compound, symmetry, case, functional, remark, result, measured
C40 VSi2, -, -, rev-vdW-DF2, -, volume per atom 12.7 A^3/atom, volume = 12.82 Å³/atom (diffraction)
Ir(PF3)* → Ir* + PF3* on the Si-terminated IrSi(011) surface (b < a < c), -, -, harmonic transition-state theory on optB88-vdW//rev-vdW-DF2, the same calculation in rev-vdW-DF2 missed its lab check on barriers, "200 °C forward rate constant, log10(k/s⁻¹) -6.5; 300 °C forward rate constant, log10(k/s⁻¹) -3.2; 400 °C forward rate constant, log10(k/s⁻¹) -0.9; log10 of the reverse rate coefficient in s⁻¹ per surface site at 300 °C, for unit coverages of the reacting species 4.5", -
AlSb, F-43m, Ge substituting for Sb (Ge_Sb), DD-RSH-CAM + a hydrogenic model with r2SCAN's band mass, "spin-orbit coupling matters here, and is left out; this method missed its lab check", (0/−1) level relative to the valence band maximum 0.06 eV; (0/−1) level's depth below the conduction band minimum 1.74 eV, -
HCl* + O* → OH* + Cl* on Cu(111), -, -, r2SCAN+rVV10//rev-vdW-DF2, not checked against measurements, reaction energy for separately adsorbed reactants and products -2.01 eV, -